With AM05, we obtain for TaVSe8 [P422] a calculated energy gap of 0.00 eV.

With HSE06@PBE, we obtain for a (110) slab of stishovite (silica) [P4_2/mnm] (15.0 Å thick film) a calculated energy gap of 5.82 eV. Measurements on bulk SiO2 (P42/mnm) find an optical gap of 8.75 eV (single crystal, 290 K, optical absorption threshold).

With r2SCAN+rVV10, we obtain for a sheet of MgPbO2 [P4mm] (1 layer) a calculated energy gap of 2.56 eV.

Calculations on a (010) slab of Zr6CN5 [Cmmm] (20.6 Å thick film) with PBEsol yield a calculated energy gap of 0.00 eV.

Calculations on the (100) surface of CsO3Cl [Pmn21] (13.1 Å film) with HSE06@PBE yield a calculated energy gap of 6.55 eV.

With HSE06, we obtain for a (111) slab of carbon (C) [Fd-3m] (12.3 Å film with H-terminated surfaces) a calculated energy gap of 3.31 eV. In the lab, bulk C (diamond, Fd-3m) shows a band gap of 5.5 eV (298 K).

With r2SCAN+rVV10, we obtain for Bi4SSeTe4 [C2/m] a calculated energy gap of 0.28 eV.

Calculations on CdZn3S3Se [R3m] with PBEsol yield a calculated energy gap of 1.43 eV.

Calculations on a (11-20) slab of ZrSiC2 [R3m] (9.9 Å thick film) with LDA yield a calculated energy gap of 0.75 eV.

Calculations on TaNb3O10 [Cm] with LDA yield a calculated energy gap of 1.54 eV.

Calculations on an ultrathin sheet of BiSbSeTe2 [R3m] (1-layer-thick film) with optB88-vdW yield a calculated energy gap of 0.79 eV.

With HSE06, we obtain for the (001) surface of rock-salt PbTe [Fm-3m] (13.1 Å film) a calculated energy gap of 1.63 eV. In the lab, bulk PbTe (Fm-3m) shows a band gap of 0.31 eV (direct).

Calculations on a (110) slab of SnSiGe2 [I-42d] (8.4 Å film with H-terminated surfaces) with HSE06@PBE yield a calculated energy gap of 1.72 eV.

Calculations on θ-Al2O3 [C2/m] with HSE06@PBE yield a calculated energy gap of 6.29 eV. In experiments on Al2O3 (C2/m), the band gap is 7.4 eV (θ).

With HSE06@PBE, we obtain for a sheet of CdTeMoO6 [P-421m] (2 layers) a calculated energy gap of 4.54 eV. Experiment gives bulk CdTeMoO6 (tetragonal, P-421m) a band gap of 3.59 eV.

With PBE+D3(BJ), we obtain for In2SeS [R3m] a calculated energy gap of 0.57 eV.

Calculations on a (100) slab of iron diarsenide (FeAs2) [Pnnm] (7.9 Å thick film) with PBEsol yield a calculated energy gap of 0.00 eV. In experiments on bulk FeAs2 (Pnnm), the band gap is 0.22 eV.

With HSE03, we obtain for a (11-20) slab of silver bifluoride (AgHF2) [R-3m] (5.6 Å thick film) a calculated energy gap of 3.69 eV.

With r2SCAN, we obtain for MgZnSi2N4 [Pc] a calculated energy gap of 3.92 eV.

With r2SCANh, we obtain for AlGaAs2 [P3m1] a calculated energy gap of 1.73 eV.

With HSE06@PBE, we obtain for an ultrathin sheet of antimony selenide (Sb2Se3) [Pnma] (thickness of 2 layers) a calculated energy gap of 1.22 eV. In experiments on bulk Sb2Se3 (Pnma), the band gap is 1.18 eV (298 K).

With HSE06@PBE, we obtain for a (010) slab of diaspore (HAlO2) (4.3 Å thick film) a calculated energy gap of 5.75 eV.

With PBE+D3, we obtain for a (11-20) slab of MgZnTe2 [P3m1] (6.6 Å thick film) a calculated energy gap of 2.57 eV.

With HSE06, we obtain for the (110) surface of AlN [F-43m] (6.2 Å film) a calculated energy gap of 3.72 eV. In experiments on bulk AlN (zincblende, F-43m), the band gap is 5.34 eV.